Calculated properties

TaWSe2Te2 in P-6m2
functional: PBE
remark: doubtful: it includes the strain energy of another functional's geometry
energy of formation: -0.32 eV/atom

PtNi3GeSi3 in Pm
functional: PBEsol
energy of formation: -0.56 eV/atom

SiSn in Imm2
functional: PBE
energy of formation: 0.16 eV/atom

Sc3HfRu8 in R3m
functional: LDA
energy of formation: -0.33 eV/atom

ZrSi5N8 in I-4
functional: LDA
energy of formation: -1.29 eV/atom

TiTaCo6 in P4/mmm
functional: SCAN
energy of formation: -0.14 eV/atom

Ge5STe4 in I4/mmm
functional: vdW-DF-C09
energy of formation: -0.18 eV/atom

GaAlSb2 in Cm
functional: PBEsol
energy of formation: -0.10 eV/atom

YScN2 in P4/mmm
functional: r2SCAN
energy of formation: -2.04 eV/atom

IrPt2NiSi4 in Pm
functional: LDA
energy of formation: -0.71 eV/atom

WRu in R-3m
functional: r2SCAN
remark: doubtful: it includes the strain energy of another functional's geometry
energy of formation: 0.19 eV/atom

InTe in P6_3/mmc
functional: r²SCAN+D3(BJ)
remark: doubtful: it includes the strain energy of another functional's geometry
energy of formation: -0.45 eV/atom
experiment: InTe (I4/mcm): formation enthalpy -71.2 kJ/mol (298.15 K, direct synthesis in a calorimetric bomb)

Fe3AlSi in Pm-3m
functional: LDA
remark: doubtful: it includes the strain energy of another functional's geometry
energy of formation: 0.54 eV/atom

Sr2ZrSi2O8 in P4bm
functional: r2SCAN
remark: doubtful: it includes the strain energy of another functional's geometry
energy of formation: -3.31 eV/atom

cubic double perovskite ScBa2TaO6, P4/mmm chemical order, 100% hetero-pairs
functional: r²SCAN+rVV10
remark: doubtful: it includes the strain energy of another functional's geometry
energy of formation: -3.61 eV/atom

CdSnO2 in P4mm
functional: rev-vdW-DF2
energy of formation: -1.12 eV/atom

Al2NP in P3m1
functional: PBE
energy of formation: -0.76 eV/atom

ZnSnO3 in Ibam
functional: MACE-MPA-0 (machine-learned potential)
energy of formation: -1.49 eV/atom

HfMoRu2N2 in P4mm
functional: LDA
energy of formation: -0.05 eV/atom

PrCoInSn3 in Cmmm
functional: PBE
energy of formation: -0.29 eV/atom

SiGe in P3m1
functional: PBE
remark: doubtful: it includes the strain energy of another functional's geometry
energy of formation: 0.03 eV/atom

YGa5N6 in Cm
functional: revPBE
remark: doubtful: it includes the strain energy of another functional's geometry
energy of formation: -0.41 eV/atom

MgZrS3 in P1
functional: r2SCAN
energy of formation: -1.65 eV/atom

LiLaCdSb2 in Pmmm
functional: AM05
energy of formation: -0.60 eV/atom

orthorhombic SrHfO3 in Pnma
functional: PBE
remark: doubtful: it includes the strain energy of another functional's geometry
energy of formation: -3.40 eV/atom
experiment: formation enthalpy -1784 kJ/mol (298 K, Kubaschewski's thermochemical tables)

Sm3Fe3B2C3 in P6_3/mmc
functional: PBE
energy of formation: 0.07 eV/atom

CaF2-type PtGa2
functional: revPBE
energy of formation: -0.58 eV/atom

Pb2SSe in P4/nmm, starting from the P4/nmm structure
functional: r2SCAN
remark: doubtful: it includes the strain energy of another functional's geometry
energy of formation: -0.67 eV/atom

TlBiO3 in Pbcm
functional: r2SCAN
energy of formation: -0.68 eV/atom

Ta4BC in P4/nbm
functional: r2SCAN
energy of formation: -0.39 eV/atom

InAlO3 in R-3c
functional: MACE-MPA-0+D3(BJ) (machine-learned potential)
energy of formation: -2.45 eV/atom

SnSi3C4 in R3m
functional: LDA
remark: doubtful: it includes the strain energy of another functional's geometry
energy of formation: 0.90 eV/atom